First-principles data

cubic CoMgCr4O8 (#216)
functional: PET-OMat-S (machine-learned potential)
remark: not the ground state
V/N: 10.9 Å³ per atom

TaNbO5 (P2/m), -0.5% biaxial strain in the (100) plane
functional: r²SCAN
V/N: 12.3 Å³ per atom

monoclinic Fe2Ni (#12), -0.5% isotropic strain within the (001) plane
functional: MACE-MPA-0 (machine-learned potential)
V/N: 11.5 Å³ per atom

La2Sn2O7 pyrochlore, -3% isotropic strain within the (001) plane
functional: PET-MAD-S 1.6+D3(BJ) (machine-learned potential)
V/N: 13.4 Å³ per atom

NbWO5 (I4mm)
functional: r²SCAN
V/N: 18.4 Å³ per atom

monoclinic ordered Sn0.25Ge0.75S (#12), -1% isotropic strain within the (001) plane
functional: PET-OMat-S (machine-learned potential)
V/N: 21.2 Å³ per atom

spinel V3O4, -2.4% isotropic strain within the (001) plane
functional: MACE-MPA-0 (machine-learned potential)
V/N: 11.3 Å³ per atom

tetragonal NaLaTi2O6 (#121), -1.2% isotropic strain within the (001) plane
functional: MS2
V/N: 11.3 Å³ per atom

tetragonal ordered Mg1.5Cd1.5Sb2 (#111), at 1.5 GPa
functional: PBE+D4
V/N: 28.5 Å³ per atom

HfTaTi2Si4 (Pmm2)
functional: PET-OMat-S (machine-learned potential)
V/N: 15.9 Å³ per atom

tetragonal ZrCuSi2 (#129), -1% isotropic strain within the (001) plane
functional: PET-MAD-S 1.6 (machine-learned potential)
V/N: 15.3 Å³ per atom

Ba2AlVO6 (Pmm2)
functional: PBEsol
V/N: 12.1 Å³ per atom

orthorhombic SrPbZr2O6 (#25)
functional: PBE
V/N: 14.8 Å³ per atom

C (R-3m), -3% biaxial strain in the (0001) plane
functional: GFN1-xTB (tight binding)
V/N: 8.2 Å³ per atom
observed: unstrained C (Fd-3m): volume = 5.67 Å³/atom (303 K, diffraction)

monoclinic ordered Hf0.5Ti0.5O2 (#12)
functional: SevenNet-0+D3(BJ) (machine-learned potential)
V/N: 13.3 Å³ per atom

wurtzite GaN (P63mc), +2% biaxial strain in the (0001) plane
functional: PBEsol
V/N: 12.2 Å³ per atom
observed: unstrained GaN (P63mc): volume = 11.52 Å³/atom (diffraction)

orthorhombic ordered Sn0.25Si0.75O2 (#65)
functional: rigid-ion Morse (force field)
V/N: 9.2 Å³ per atom

rhombohedral PbSiAs2 (#160), +0.75% isotropic strain within the (0001) plane
functional: MACE-MPA-0+D3(BJ) (machine-learned potential)
V/N: 27.5 Å³ per atom

monoclinic Hf2TiVO8 (#10)
functional: SevenNet-l3i5 (machine-learned potential)
V/N: 11.6 Å³ per atom

delta′-Ti2N (I41/amd), +3% biaxial strain in the (001) plane
functional: GFN1-xTB (tight binding)
V/N: 12.4 Å³ per atom
observed: unstrained Ti2N (I41/amd): volume = 12.58 Å³/atom (diffraction)

tetragonal Ca3In2 (#127)
functional: SevenNet-l3i5 (machine-learned potential)
V/N: 32.1 Å³ per atom

FeNiSi2O6 (R-3), -1% biaxial strain in the (0001) plane
functional: PBE
V/N: 10.8 Å³ per atom

orthorhombic MnCoPdNi (#25)
functional: PBEsol
V/N: 12.2 Å³ per atom

Ti3ZrSi4 (Pmmm), -0.8% biaxial strain in the (010) plane
functional: PBEsol
V/N: 14.9 Å³ per atom